- SnFeLaPbO₆ (No. 7): HSE06 (remark: not the ground state) bulk modulus 170 GPa
- PdFe₄Sc₅ (No. 123): MACE-MPA-0 (machine-learned potential) (remark: doubtful: it relaxed to a cell whose proportions differ from the given one's by over 8%) bulk modulus 109 GPa
- Zn₂MgO₃ (No. 164): GGA-PBEsol bulk modulus 178 GPa
- Rh7Ag (Fm-3m): GFN1-xTB (tight binding) bulk modulus 178 GPa
- PdAgZnGa (F-43m): PET-OMat-S (machine-learned potential) bulk modulus 107 GPa
- Al₅BNP₃As₂ (No. 6): r²SCAN bulk modulus 98 GPa
- Ca2LaPt2PdCd3 (Amm2): r²SCAN bulk modulus 76 GPa
- AgKGe₂H₆ (No. 6): HSE06 bulk modulus 8 GPa
- Au₂SrGeTe₄ (No. 23): SevenNet-l3i5 (machine-learned potential) (remark: doubtful: it relaxed to a cell whose proportions differ from the given one's by over 8%) bulk modulus 21 GPa
- Ga₆NiEu (No. 123): HSE06 bulk modulus 74 GPa
- VBaO₃ (No. 65): GGA-PBEsol bulk modulus 193 GPa
- Mo₄V₅ (No. 164), fixed Nb₅Mo₄ cell: GGA-PBEsol bulk modulus 107 GPa
- Cu₆Co (No. 148): PET-OMat-S (machine-learned potential) bulk modulus 150 GPa
- Y3Ga2SiGe (Cm): PET-OMAD-S (machine-learned potential) bulk modulus 79 GPa
- FeY₂BaO₆ (No. 148): MACE-MPA-0 (machine-learned potential) bulk modulus 73 GPa
- Ga₆PtSr (No. 123): MACE-MPA-0 (machine-learned potential) bulk modulus 63 GPa
- CuNaI₆ (No. 2): GGA-PBEsol bulk modulus 8 GPa
- Ga₇PAs₄Sb₂ (No. 160), fixed In₇PAs₄Sb₂ cell: GGA-PBEsol bulk modulus 19 GPa
- Mn₃Y₅Sb₈ (No. 166): MACE-MPA-0 (machine-learned potential) bulk modulus 45 GPa
- Al₃Se₂S (No. 156): rev-vdW-DF2 bulk modulus 32 GPa
- LiGe2P3 (Imm2): PET-OMAD-S (machine-learned potential) bulk modulus 55 GPa
- TiCo3Pt5 (Imm2): EAM (force field) bulk modulus 251 GPa
- TaZr₄C₃N₂ (No. 166): PET-OMAD-S (machine-learned potential) bulk modulus 243 GPa
- Al₇Ni₃Pt₂Ir₂ (No. 123): r²SCAN bulk modulus 205 GPa
- BAl₂P₂As (No. 156): SevenNet-0 (machine-learned potential) bulk modulus 87 GPa
- Sr4PdCu3 (Pmm2): MACE-MPA-0 (machine-learned potential) bulk modulus 28 GPa
- CoAg₆ (No. 148): r²SCAN bulk modulus 108 GPa
- Ni₂CoTiGe₂ (No. 99), fixed TiPdNi₂Ge₂ cell: PET-OMat-S (machine-learned potential) bulk modulus 117 GPa
- calcium titanate-type Al₂MgO₄: r²SCAN bulk modulus 221 GPa; vs experiment: bulk modulus = 204 GPa (powder, X-ray diffraction in a helium-loaded diamond anvil cell)
- InAgCoSb (No. 10): SevenNet-0 (machine-learned potential) bulk modulus 79 GPa
- Al₄MgY (No. 216), fixed CaMgAl₄ cell: MACE-MPA-0 (machine-learned potential) bulk modulus 60 GPa
- CaGa2S4 (I4/m): GGA-PBEsol bulk modulus 23 GPa